{"compound": "V2WHf2C5", "space_group": "R-3m, #166", "method": "DFT-PBEsol", "computed band gap [eV]": 0.00}
{"compound": "bismuth oxyselenide (Bi2O2Se)", "space_group": "I4/mmm, #139", "system": "+4.5% uniaxial strain along [001]", "method": "HSE06@PBE", "computed band gap [eV]": 1.19}
{"compound": "GaAl3N4", "space_group": "Pm, #6", "method": "WC", "computed band gap [eV]": 3.63, "measured": "Al0.75Ga0.25N (alloy, wurtzite, P63mc): band gap = 5.25 eV (film, 300 K, deep-UV photoluminescence)"}
{"compound": "BaCaZr2O6", "space_group": "I-42m, #121", "system": "on the lattice of BaSrZr2O6", "method": "HSE06@PBE", "computed band gap [eV]": 5.42}
{"compound": "GeSiO4", "space_group": "Fmmm, #69", "system": "at 12 GPa", "method": "HSE06@PBE", "computed band gap [eV]": 6.62}
{"compound": "Li2TaNbO6", "space_group": "R3, #146", "system": "-1.5% biaxial strain in the (11-20) plane", "method": "DFT-PBEsol", "computed band gap [eV]": 3.49}
{"compound": "stishovite (SiO2)", "space_group": "P42/mnm", "method": "HSE06@PBE", "computed band gap [eV]": 7.31, "measured": "optical gap = 8.75 eV (single crystal, 290 K, optical absorption threshold)"}
{"compound": "Ga4TeSeS2", "space_group": "Pm, #6", "method": "GW (G0W0@PBE)", "computed band gap [eV]": 2.08}
{"compound": "tantalum pentoxide (Ta2O5)", "space_group": "Pbam, #55", "system": "+2.4% biaxial strain in the (010) plane", "method": "DFT-PBEsol", "computed band gap [eV]": 2.94, "measured": "unstrained Ta2O5 (phase not stated): band gap = 4.0 eV (approximate)"}
{"compound": "BiSbSeTe2", "system": "ultrathin sheet", "method": "DFT-r2SCAN", "computed band gap [eV]": 0.94}
{"compound": "GeSi7", "space_group": "R3, #146", "system": "-1.5% biaxial strain in the (0001) plane", "method": "DFT-PBEsol", "computed band gap [eV]": 0.00}
{"compound": "YScInN3", "space_group": "P3m1", "system": "+3% biaxial strain in the (0001) plane", "method": "GW (G0W0@PBE)", "computed band gap [eV]": 2.07}
{"compound": "zinc-blende SiGe", "system": "at 4 GPa", "method": "GW (G0W0@PBE)", "computed band gap [eV]": 0.94, "measured": "Si0.5Ge0.5 (alloy, amorphous): optical gap = 1.43 eV (film, hydrogenated a-Si,Ge:H, about 50 at.% Ge, magnetron sputtered, Tauc plot)"}
{"compound": "rock-salt lead telluride", "method": "PBEsol0", "computed band gap [eV]": 1.50, "measured": "band gap = 0.29 eV (powder, diffuse reflectance)"}
{"compound": "SnSe2", "space_group": "Ibam", "method": "DFT-PBE", "computed band gap [eV]": 1.28, "measured": "SnSe2 (phase not stated): band gap = 1.0 eV (indirect, bulk)"}
{"compound": "TiSSe", "system": "ultrathin sheet, on the lattice of SnSSe", "method": "DFT-HSE06", "computed band gap [eV]": 1.05}
{"compound": "SnSi3O8", "space_group": "C2/m", "method": "HSEsol", "computed band gap [eV]": 4.93}
{"compound": "Hg4SeTe3", "space_group": "R3m", "system": "+0.5% uniaxial strain along [0001]", "method": "r²SCAN+D3(BJ)", "computed band gap [eV]": 0.00}
{"compound": "LiZnP", "space_group": "F-43m", "system": "+1% biaxial strain in the (001) plane", "method": "HSE06@PBE", "computed band gap [eV]": 1.90, "measured": "unstrained LiZnP (half-Heusler, F-43m): band gap = 2.04 eV"}
{"compound": "PbHgS2", "space_group": "P3m1, #156", "method": "DFT-PBE", "computed band gap [eV]": 0.60}
{"compound": "Ge13Si", "space_group": "R3m, #160", "system": "+3% biaxial strain in the (10-10) plane, other dimensions held", "method": "GFN1-xTB (tight binding)", "computed band gap [eV]": 0.00}
{"compound": "MgH2", "space_group": "Pnma", "method": "DFT-HSE06", "computed band gap [eV]": 2.77}
{"compound": "Mo2SSe2Te", "space_group": "P3m1, #156", "system": "+1.5% biaxial strain in the (0001) plane, other dimensions held", "method": "DFT-PBEsol", "computed band gap [eV]": 0.31}
{"compound": "In4PAs2Sb", "space_group": "Pmm2, #25", "method": "HSE03", "computed band gap [eV]": 0.00}